Hf2PdNi9 intermetallic in P4/mmm, tetragonal, neutral palladium vacancy, 48-atom supercell / r2SCAN meta-GGA / mean outward shift of the defect site's first shell of neighbours -0.080 Å / largest shift of a host atom 0.113 Å
SrPd4In in F-43m, K substituting for Sr, 25% K / r2SCAN meta-GGA (remark: doubtful) / density of states within about 0.4 eV of the Fermi level 0.442 states/eV per atom
ordered In0.5Ga0.5S0.5Se0.5 in P2/m, monoclinic / HISS / calculated band gap 2.37 eV
zirconium palladium antimonide (ZrPdSb) in Pnma, orthorhombic, (001) surface, 7.9 Å thick / r²SCAN+SOC / work function 3.69 eV
barium scandium copper telluride (BaScCuTe3) in Cmcm, orthorhombic / DFT (PBEsol) / calculated gap between filled and empty levels 0.071 eV / calculated widest gap near the Fermi level 0.216 eV
Ta2MnFe intermetallic in P4/mmm, tetragonal / MACE-MPA-0 (machine-learned potential) / bulk modulus 242 GPa
VMoS3Se in Cm / r²SCAN+D3(BJ) / density of states within about 0.4 eV of the Fermi level 0.222 states/eV per atom / spin polarisation near the Fermi level -45.86 % / largest spin moment on one atom 0.990 μB
half-Heusler ScNiSb, hafnium substituting for scandium, 12.5% Hf substitution / r2SCAN meta-GGA / calculated widest gap near the Fermi level 0.411 eV / calculated gap between filled and empty levels 0.000 eV; vs measured: undoped ScNiSb (F-43m): band gap 0.38 eV (Arrhenius fit of resistivity)